DFT results

BrCsF2 (Pnnm)
functional: HSE06+BSE
binding energy Eb of the lowest-energy direct exciton: 3.850 eV
first bright exciton energy EX: 4.259 eV

BiCaNa (F-43m)
functional: PBEsol
C44: 15.40 GPa
polycrystalline Poisson's ratio ν (Hill average): 0.255
longitudinal wave velocity of the polycrystalline aggregate: 3.269 km s⁻¹
aggregate shear-wave velocity VS: 1.874 km s⁻¹
Debye temperature derived from elastic moduli: 190.9 K

ordered BeZnS0.5Te1.5 (P-4m2)
functional: LDA
reciprocal of the direction-averaged inverse hole effective mass: 0.269 m₀

IrMg4PtSi2 (P-6m2), in the unit cell of Mg4IrPtAl2
functional: PBEsol
density of states within about 0.2 eV of the Fermi energy: 0.164 states/eV per atom

S4Se2Sn2Zr (P3m1), under uniaxial strain of +1.5% in the [11-20] direction
functional: rVV10
total energy per atom referenced to zero strain: 1.646 meV/atom
uniaxial stress σ (positive in tension): 1.419 GPa

N2ScY (Pmmn), biaxial ε∥ = -0.75%, (001) plane
functional: PET-OMat-S+D3(BJ) (machine-learned potential)
cell volume per atom: 12.7 Å3/atom

Ba2GaTaO6 (Fm-3m)
functional: r²SCAN+D3(BJ)-ATM
remark: doubtful
reciprocal of the direction-averaged inverse hole effective mass: 1.308 m₀

RuCoNiAl3 (P4mm)
functional: HSE06
softest optical mode frequency at q = 0 (negative if unstable): 138.8 cm^-1

BeO (F-43m)
functional: r2SCAN
average lattice thermal conductivity at 300 K: 425.4 W/mK
lattice thermal conductivity (κxx + κyy + κzz)/3 at 300 K with one isotope per element: 437.5 W/mK
lab value: BeO (wurtzite, P63mc): thermal conductivity 260 W/(m K)

AgCdCuGeS2Te2 (C2), in the unit cell of CuAgCdSiS2Te2
functional: GW (G0W0 from HSE06)
computed Eg (direct): 0.855 eV

Ba3P2O8 (R-3m), +6.75% shear strain between [1-100] and [11-20]
functional: PBEsol
remark: without LO-TO splitting
highest phonon wavenumber at q = 0 (without LO–TO splitting): 1023 cm^-1
lab value: unstrained Ba3P2O8 (R-3m): highest zone-centre phonon 1043 cm⁻¹ (powder, Raman)

GeNiZn (Imma)
functional: HSE06
cell volume per atom: 14.9 Å3/atom

cubic strontium dichloride, under uniaxial strain of -2.4% in the [110] direction
functional: PBEsol+D3(BJ)
softest optical mode frequency at q = 0 (negative if unstable): 147.9 cm^-1

chromium heminitride (Cr2N) (P63/mmc)
functional: r2SCAN
density of states within about 0.2 eV of the Fermi energy: 0.964 states/eV per atom

Ni2Ga2Al (P-3m1), +1% biaxial strain in the (0001) plane
functional: PBEsol
softest optical mode frequency at q = 0 (negative if unstable): 142.8 cm^-1

Br2Cl6I3Sb (P-1)
functional: HSE06+D3(BJ)
computed Eg (direct): 2.214 eV

Cl2FNa (P4/mmm)
functional: PBEsol
remark: doubtful: two programs disagree under PBEsol
static relative permittivity: 9.8

BeBr2Cl2Cu2 (Fmm2)
functional: PBEsol+D3(BJ)
reciprocal of the direction-averaged inverse hole effective mass: 1.511 m₀

Ba2H6Zn (P-3m1), biaxial ε∥ = +1.2%, (0001) plane
functional: r²SCAN+D4
remark: without LO-TO splitting
highest phonon wavenumber at q = 0 (without LO–TO splitting): 1226 cm^-1

Cu2SnY (Fm-3m)
functional: r2SCAN
formation enthalpy: -0.37 eV atom⁻¹

BaGa2MgZn (I-4m2), in the unit cell of BaZnGa2Al
functional: BEEF-vdW
density of states within about 0.2 eV of the Fermi energy: 0.451 states/eV per atom

RuSnZr (P-62m)
functional: optB86b-vdW
density of states within about 0.2 eV of the Fermi energy: 0.610 states/eV per atom

RbTlCuAuI4 (C2), -1% uniaxial strain along [100]
functional: PBEsol
remark: without LO-TO splitting
highest phonon wavenumber at q = 0 (without LO–TO splitting): 248 cm^-1

ordered Zr0.5Ti0.5As (R-3m)
functional: OFR2
density of states within about 0.2 eV of the Fermi energy: 0.638 states/eV per atom
average Fermi velocity: 4.257 10⁵ m/s

Cd2SeTe (P4/nmm)
functional: WC
density of states within about 0.2 eV of the Fermi energy: 0.329 states/eV per atom

indium(II) telluride (InTe) (Fm-3m), shear strain of +4.5% between the [001] and [110] directions
functional: MS1
density of states within about 0.2 eV of the Fermi energy: 0.457 states/eV per atom
average Fermi velocity: 10.13 10⁵ m/s
total energy per atom referenced to zero strain: 3.538 meV/atom
shear stress τ: 0.762 GPa

ordered Hg0.2Zn0.8S0.2Se0.8 (R3m)
functional: LDA
remark: doubtful: it includes the strain energy of another functional's geometry
formation enthalpy: -0.56 eV atom⁻¹

Pt2Se5TeZr (Cm)
functional: optB88-vdW
cell volume per atom: 25.1 Å3/atom

AgMo6Pt (Pm-3)
functional: HSE06
remark: doubtful: it includes the strain energy of another functional's geometry
formation enthalpy: 0.21 eV atom⁻¹

HfN3V2 (P-6m2)
functional: HSE12s
density of states within about 0.4 eV of the Fermi energy: 0.262 states/eV per atom

Al2SrTe4 (Cccm)
functional: PBEsol
computed band-gap energy: 1.40 eV

ordered Cd0.5Hg0.5Se0.25Te0.75 (R3m)
functional: PET-OMAD-S (machine-learned potential)
formation enthalpy: -0.29 eV atom⁻¹